Calculated properties

[r2SCAN+rVV10] Y₃ZnC₃ (Pmma): calculated band gap = 0.00 eV
[r2SCAN] Ga₄GeSb₂Te (I4̄): calculated band gap = 0.52 eV
[r2SCANh] chalcopyrite CdGeP₂ (I4̄2d): calculated band gap = 1.79 eV [measured: band gap 1.72 eV (chalcopyrite, 300 K, direct, undoped)]
[HSE06] stillwellite-type BaBPO₅: calculated band gap = 7.52 eV
[HSE06] Cd4TeSe3 (Pmm2): calculated band gap = 1.24 eV
[r2SCAN] Rb₃AuSi₄ (Pmmn): calculated band gap = 1.04 eV
[HSE06] Mg₄HgSe₅ (I4̄m2): calculated band gap = 2.35 eV
[r2SCAN] Hf₄CoGe (P4/mcc): calculated band gap = 0.00 eV
[r2SCANh] Hg₂AuAlSe₄ (I4̄2m): calculated band gap = 0.36 eV
[HSE06+D3] CdAl₄Sb₄S (I4̄): calculated band gap = 1.84 eV
[HSE06] Ba₃In₄O₉ (R32): calculated band gap = 3.08 eV
[HSE06] wurtzite InN (P6₃mc): calculated band gap = 0.71 eV [measured: band gap 0.7 eV (photoluminescence)]
[r2SCAN] CdCN2 (R-3m): calculated band gap = 2.78 eV
[r2SCAN] Cd₃BeSe₄ (I4̄2m): calculated band gap = 1.57 eV
[r2SCAN] TlAg11V12F72 (C2/m): calculated band gap = 1.17 eV
[HSE06] LiBiS₂ (R3̄m): calculated band gap = 1.99 eV